First-principles data

Within GGA-PBEsol, HfZr2Ta3N6 (Pmm2) (+0.5% biaxial strain in the (010) plane) is found to have a theoretical bandgap of 0.00 eV. Within LDA, FePtB (Fmmm) is found to have a theoretical bandgap of 0.00 eV. Within GW (G0W0@PBE), ordered Hf0.5Ti0.5O2 (P-4m2) (on the lattice of HfZrO4) is found to have a theoretical bandgap of 3.49 eV. In the lab, Hf0.5Ti0.5O2 (orthorhombic, Pbcn) shows an optical gap of 3.42 eV (film, as deposited, indirect allowed transition, XPS Hf:Ti 0.48:0.52, optical absorption). YNbO4 (P-4m2) (at 5 GPa) was studied in HSE06@PBE, where its theoretical bandgap equals 3.79 eV. Experimentally, YNbO4 (monoclinic fergusonite, C2/c) at ambient pressure has a band gap of 4.56 eV (powder, 300 K, diffuse reflectance). Within HSE06@PBE, rock salt SrTe (Fm-3m) (-1.5% biaxial strain in the (001) plane) is found to have a theoretical bandgap of 2.31 eV. Experiment gives unstrained SrTe (Fm-3m) a smallest direct gap of 3.6 eV (optical spectroscopy). Within GW (G0W0@PBEsol), SrCaPI (Pmm2) (at 1.5 GPa) is found to have a theoretical bandgap of 1.80 eV. RuNb2WC4 (Pmm2) was studied in LDA, where its theoretical bandgap equals 0.00 eV. A sheet of Mg2SiSe6S was studied in HSE (remark: doubtful: the cells may differ in a second way, such as a distortion that only some of them made, so their differences needn't come from the stated change), where its theoretical bandgap equals 2.05 eV.